First-principles data

perovskite KNiF3 [Pm-3m, cubic] / PBE / isotropic shear modulus 38.5 GPa / isotropic Young's modulus 98.7 GPa / isotropic Poisson's ratio 0.281 / elastic constant C11 138 GPa / elastic constant C12 43.4 GPa / elastic constant C13 43.4 GPa; vs lab value: shear modulus 45.6 GPa (cubic perovskite, 298 K, Hill average of measured single-crystal elastic constants, ultrasonic pulse), Poisson's ratio 0.273 (perovskite, 298 K, Hill average of measured single-crystal constants, ultrasonic pulse)
alpha-AgGaO2 / vdW-DF3-opt2 / bulk modulus 148 GPa; vs lab value: bulk modulus 172 GPa (delafossite, powder, high-pressure X-ray diffraction)
Au2 Zr1 [I4/mmm, tetragonal] / vdW-DF-cx / net moment 0.00 μB/atom
Cl3 Sc1 [R-3, rhombohedral] / rVV10 / lattice constant a 6.380 Å / lattice constant c 17.441 Å; vs lab value: a = 6.378, c = 17.79 Å (293 K, diffraction)
CeRhIn5 [P4/mmm] / PBE / net moment 0.12 μB/atom
tongbaite (Cr3C2) / BLYP / energy of formation -0.01 eV/atom; vs lab value: formation enthalpy -87.8 kJ/mol (orthorhombic, 298 K)
Au3 Ho1 [Pmmn, orthorhombic] / LDA / volume 18.3 Å³/atom; vs lab value: volume 19.13 Å³/atom (diffraction)
B3 Cd4 Gd1 O10 [Cm, monoclinic] / HSE06+D3 / calculated band gap 3.79 eV
FeB-type MnB [Pnma, orthorhombic] / r2SCAN / lattice constant a 5.482 Å / lattice constant b 2.957 Å / lattice constant c 4.107 Å; vs lab value: a = 5.58, b = 2.98, c = 4.15 Å (room-temperature XRD, on the paper's own axes)
tetragonal spinel LiZnNbO4 [P4322, tetragonal] / HSEsol / electronic permittivity 3.95
BeTe [F-43m] / vdW-DF3-opt2 / lattice constant a 5.638 Å; vs lab value: a = 5.59 Å (zincblende)
β-PbF2 / HSE06+D3 / volume 17.2 Å³/atom; vs lab value: volume 17.46 Å³/atom (diffraction)
B6 Ba1 [Pm-3m, cubic] / RPBE / volume 11.3 Å³/atom; vs lab value: volume 11.11 Å³/atom (diffraction)
defect chalcopyrite ZnGa2Se4, geometry optimized with r2SCAN / r²SCAN with spin-orbit coupling / calculated band gap 1.91 eV; vs lab value: band gap 2.2 eV (defect chalcopyrite, 298 K, approximate)
Mg2 Pb1 [Fm-3m, cubic] / optB88-vdW / elastic constant C33 63.2 GPa / elastic constant C44 28.3 GPa / elastic constant C66 28.3 GPa; vs lab value: C44 30.9 GPa
beta-CoAl / BEEF-vdW / net moment 0.00 μB/atom
alpha-Bi2O3 [P21/c, monoclinic] / PET-MAD (a learned potential that was trained on r²SCAN), at its own relaxed structure and not DFT's / volume 16.7 Å³/atom; vs lab value: volume 16.51 Å³/atom (diffraction)
CaB6 [Pm-3m] / PBE+D3 / elastic constant C33 452 GPa / elastic constant C44 41.1 GPa / elastic constant C66 41.1 GPa
NbN [Fm-3m] / rVV10 / bulk modulus 292 GPa; vs lab value: bulk modulus 319 GPa (on a polycrystal)
orthorhombic Ag8SiS6 / B3LYP (remark: it relaxed far from the starting structure) / lattice constant a 15.468 Å / lattice constant b 7.827 Å / lattice constant c 10.952 Å; vs lab value: a = 15.058, b = 7.436, c = 10.541 Å (298 K, powder XRD, on the paper's own axes)
hauerite (MnS2) [Pa-3, cubic] / optB86b-vdW / net moment 0.33 μB/atom
Ca3Al2Si3O12 [Ia-3d] / revPBE+D3 / isotropic shear modulus 102 GPa / isotropic Young's modulus 252 GPa / isotropic Poisson's ratio 0.235 / elastic constant C11 304 GPa / elastic constant C12 85.9 GPa / elastic constant C13 85.9 GPa; vs lab value: shear modulus 107.4 GPa (cubic garnet, ceramic, ultrasonic interferometry), Poisson's ratio 0.237 (grossular garnet, 300 K, isotropic average from elastic moduli), C11 321.7 GPa (grossular, garnet, single crystal, 298 K, 99 mol% grossular), C12 91 GPa (295 K, Brillouin scattering)
N6 Sr1 [Fddd, orthorhombic], cell and ions relaxed in r2SCAN+rVV10 / r2SCAN (remark: of the electrons alone, at long wavelengths) / refractive index 1.70 / birefringence 0.365
wolframite-type MgMoO4 / PBE0 / calculated least direct gap 4.85 eV; vs lab value: MgMoO4 (C2/m): band gap 4.97 eV (single crystal, optical absorption edge)
Ca1 N1 O2 Ta1 [Pmc21, orthorhombic] / HSEsol / energy of formation -2.58 eV/atom
1T-SnS2 / rev-vdW-DF2 / energy of formation -0.44 eV/atom; vs lab value: formation enthalpy -40 kcal/mol (298 K)
P1 Rb1 Se6 [Pca21, orthorhombic] / BLYP (remark: it relaxed far from the starting structure) / energy of formation -0.34 eV/atom
Bi1 P1 S4 [Ibca, orthorhombic] / PBE / energy of formation -0.31 eV/atom
CsSbS2 [P21/c] / vdW-DF2 / volume 36.7 Å³/atom; vs lab value: volume 32.64 Å³/atom (diffraction)
α-MnSO4 / PBE+U / lattice constant a 5.331 Å / lattice constant b 8.244 Å / lattice constant c 7.007 Å; vs lab value: a = 5.267, b = 8.046, c = 6.848 Å (diffraction, on the paper's own axes)
I1 Na1 [Fm-3m, cubic] / optB88-vdW / elastic constant C33 37.5 GPa / elastic constant C44 7.7 GPa / elastic constant C66 7.7 GPa; vs lab value: C44 7.37 GPa (single crystal, 293 K, ultrasonic)
I2 Mn1 [P-3m1, trigonal] / HSEsol / calculated least direct gap 3.64 eV; vs lab value: I2 Mn1 (P-3m1): band gap 4.4 eV (film, 1 layer, scanning tunnelling microscopy and spectroscopy)